First-principles data

[r2SCAN0] MnGeAs2 (I-42d), on the r2SCAN structure: computed bandgap = 2.46 eV
[r2SCAN0] matlockite-type SrClF (P4/nmm): computed direct gap Eg^dir = 8.45 eV
[optB86b-vdW] YCrO4 (I41/amd): atomic volume = 13.2 A^3/atom; vs measured: volume = 13.17 Å³/atom (diffraction)
[HSE] orthorhombic perovskite SmScO3: static εr = 23.4; vs measured: static permittivity = 24 (capacitance at room temperature)
[BLYP] rhombohedral CsGeBr3 (remark: it relaxed far from the starting structure): unit-cell edge length a = 8.170 angstrom, c = 12.011 angstrom; vs measured: a = 7.905, c = 9.976 Å (powder X-ray diffraction)
[PBE+D3] rutile SnO2 (P42/mnm): highest zone-center phonon frequency with LO-TO splitting = 726 cm^-1
[PBE+D3] zinc-blende GaP (F-43m): atomic volume = 20.2 A^3/atom; vs measured: volume = 20.24 Å³/atom (diffraction)
[B3LYP] Tl2TeI6 (P21/c) (remark: it relaxed far from the starting structure): unit-cell edge length a = 8.313 angstrom, b = 9.305 angstrom, c = 14.195 angstrom, β angle = 124.29 °; vs measured: a = 7.765, b = 8.174, c = 13.756 Å (X-ray powder diffraction, on the paper's own axes)